First-principles data

Cs$_3$RbAg$_2$P$_2$ (Pm, No. 6)
functional: HSE06 hybrid DFT
V/N: 35 Å3/atom

SnHf$_2$S$_2$Se$_4$ (C2, No. 5)
functional: rVV10
V/N: 26 Å3/atom

Sr$_2$Ru$_4$Si$_3$Ge (Amm2, No. 38), at p = 2.5 GPa
functional: DFT (PBEsol)
V/N: 18 Å3/atom

ordered BaSe$_{0.5}$Te$_{0.5}$ (P4/mmm, No. 123)
functional: DFT (PBEsol)
V/N: 39 Å3/atom

CdBiS2Br (C2/m)
functional: r2SCAN meta-GGA
V/N: 25 Å3/atom
experiment: volume 24.94 Å³/atom (293 K, diffraction)

Mg$_2$Pb$_2$SnS$_5$ (R3m, No. 160)
functional: r2SCANh
V/N: 23 Å3/atom

Ti$_3$C (Immm, No. 71)
functional: MACE-MPA-0 (machine-learned potential)
V/N: 14 Å3/atom

AgCuZnSiSe4 (I-4)
functional: DFT-LDA
V/N: 22 Å3/atom

Y$_3$PdAg$_2$ (P4/mmm, No. 123), at p = 0.5 GPa
functional: rev-vdW-DF2
V/N: 23 Å3/atom

AgTaO3 (C2/m), -0.8% biaxial strain in the (010) plane
functional: r2SCAN meta-GGA
V/N: 14 Å3/atom
experiment: unstrained AgTaO3 (R3c): volume 12.10 Å³/atom (diffraction)

SiP (R-3m), at 1.5 GPa
functional: optPBE-vdW
V/N: 20 Å3/atom
experiment: SiP (Cmc21) at ambient pressure: volume 20.64 Å³/atom (293 K, diffraction)

TaNb$_3$CN$_3$ (P4mm, No. 99)
functional: DFT (PBEsol)
V/N: 11 Å3/atom

LaZrCo$_2$Si$_2$ (P$\bar{3}$m1, No. 164), biaxially strained by -2% in the (0001) plane
functional: HSE12s+SOC
V/N: 18 Å3/atom

AlB$_2$N$_2$P (I$\bar{4}$m2, No. 119)
functional: PET-OMAD-S (machine-learned potential)
V/N: 9 Å3/atom

titanium(IV) oxide(B) (C2/m, No. 12)
functional: AM05
V/N: 12 Å3/atom
experiment: TiO2 (P42/mnm): volume 10.41 Å³/atom (diffraction)

TiTa$_2$Mn (P4/mmm, No. 123)
functional: MS1
V/N: 16 Å3/atom

NbSiC (P4/nmm, No. 129)
functional: optB86b-vdW
V/N: 12 Å3/atom

LaYMo$_2$N$_6$ (Amm2, No. 38), biaxially strained by -2.25% in the (010) plane
functional: r2SCAN meta-GGA
V/N: 14 Å3/atom

ordered Sn$_{0.25}$Si$_{0.75}$ (P$\bar{3}$m1, No. 164), +1.5% uniaxial strain parallel to [0001]
functional: MS0
V/N: 24 Å3/atom

Sn$_2$S$_2$SeTe (P3m1, No. 156)
functional: vdW-DF3-opt2
V/N: 26 Å3/atom

CaPb$_2$SnTe$_4$ (P4/mmm, No. 123)
functional: r2SCAN meta-GGA
V/N: 34 Å3/atom

CsKH2 (R3m)
functional: DFT-LDA
V/N: 24 Å3/atom

In$_4$GaP$_3$As$_2$ (Imm2, No. 44)
functional: PET-OMat-S (machine-learned potential)
V/N: 26 Å3/atom

Ga$_4$SnSb$_2$Te (I$\bar{4}$2m, No. 121), at p = 4 GPa
functional: HSE06 hybrid DFT
V/N: 28 Å3/atom

B$_3$N$_2$P (I$\bar{4}$m2, No. 119)
functional: r2SCAN meta-GGA
V/N: 8 Å3/atom

stannite Cu2CoSiS4
functional: HSE06 hybrid DFT
remark: not the ground state
V/N: 18 Å3/atom
experiment: volume 17.87 Å³/atom (diffraction)

CdHg3ZnS5 (R3m), at 0.5 GPa
functional: r2SCAN+D3(BJ)
V/N: 24 Å3/atom

Y$_2$HfTi$_3$Ir$_4$ (C222, No. 21), +1.6% uniaxial strain parallel to [100]
functional: DFT (PBEsol)
V/N: 19 Å3/atom

InSiS3 (P-31m)
functional: vdW-DF3-opt2
V/N: 22 Å3/atom

LiAg$_3$ZrSe$_4$ (P$\bar{4}$3m, No. 215)
functional: TM
V/N: 25 Å3/atom

B2Al2NAs3 (C2)
functional: PET-OMat-S (machine-learned potential)
V/N: 15 Å3/atom

Hf$_2$ZrTi$_3$N$_6$ (C2/m, No. 12), +1.6% uniaxial strain parallel to [100]
functional: r2SCAN meta-GGA
V/N: 11 Å3/atom